Simulation summary

YbCo₂Ga₂ (I4/mmm, no. 139) (-1% isotropic strain within the (001) plane) was studied in MACE-MPA-0 (machine-learned potential), where its volume equals 16 Å³ per atom. ZrTi7N4 (Amm2) (+1.6% uniaxial strain along [100]) was studied in PBEsol, where its electronic DOS in a window of about ±0.4 eV centered on the Fermi energy equals 0.530 states/eV per atom, its strain-induced change in total energy equals 3.684 meV per atom and its uniaxial normal stress (compression negative) equals 5.903 GPa. When URh2Si2 (I4/mmm) is measured, the ordered moment is 1.96 μB (powder, for U, 4.2 K, neutron diffraction). Within PBEsol+SOC, URh₂Si₂ (P4/nmm, no. 129) is found to have an electronic DOS in a window of about ±0.2 eV centered on the Fermi energy of 1.422 states/eV per atom, a maximum local spin moment of 0.866 Bohr magnetons and a maximum absolute m_orb over all atomic sites of 1.480 Bohr magnetons. Within BEEF-vdW, Ti7Fe4Co2 (C2/m) (at 12 GPa) is found to have a net magnetic moment μ of 0.2 μB per atom.